compound	symmetry	expt.	theory	volume [A^3/atom]
Mg7Zn3O10	P-6m2	-	HSE06	11.1
Ba2Ta7O9S	P4/nmm	-	r2SCAN	14.5
Ca2PdAu	Amm2	-	r2SCAN	24.3
La2ThTe3	Immm	-	r2SCAN	33.2
Sr2CoGeO6	I4/mmm	-	r2SCAN+U	11.4
TiAl2Ge	I4/mmm	-	r2SCAN	15.5
SrCa2Be2ZnSi3	Cmcm	-	LDA	19.3
WMoB2	I41md	-	LDA	10.0
TmMoO4Br	C2/m	-	r2SCAN	17.1
K2BaGeTe4	P-421c	-	r2SCAN	37.4
K5Mo4SbO16	P-1	-	r2SCAN	16.6
Ti2CrSi6	C222	-	r2SCAN	13.2
Rb4Cu8ScGa11O24	P2/m	-	r2SCAN	11.8
Mn9Fe11Ge12	P-62m	-	r2SCAN	13.5
CsNO3	Pnma	CsNO3 (P31): volume = 18.00 Å³/atom (diffraction)	r2SCAN+rVV10	16.9
CdO2	Pnnm	-	r2SCAN+rVV10	12.5
TcIn14Al16SnSb32	P-42m	-	r2SCAN+rVV10	31.7
pyrochlore La2Hf2O7	Fd-3m	-	HSEsol	13.8
MgSc2HfTe6	P-31m	-	r2SCANh	30.4
4H-AlN	-	-	r2SCAN	10.4
PbMn4O9	C2/m	-	r2SCAN+U+rVV10	13.2
Ti3S4	P63/m	-	r2SCAN	18.9
LiIr	P-6m2	volume = 13.36 Å³/atom (diffraction)	r2SCAN+rVV10	13.1
Fe5Al2Ge	P4/nmm	-	r2SCAN	12.5
MgPt	P4/mmm	-	r2SCAN	15.4
Y2HfS5	C2/m	Y2HfS5 (Pnma): volume = 19.96 Å³/atom (diffraction)	HSE06	26.0
Nb3ReAu2	P2/m	-	r2SCAN	17.2
Li2MgZn5In10Te4Se18	C2	-	r2SCAN+rVV10	27.9
MgNiIr5CdB2	Cmmm	-	HSE06	12.9
Y5Tl2B8	R-3m	-	r2SCAN+rVV10	14.8
chalcopyrite InAlAs2	I-42d	-	HSE06+D3	24.5
Mg2Pd6B	P-62m	-	r2SCAN	14.2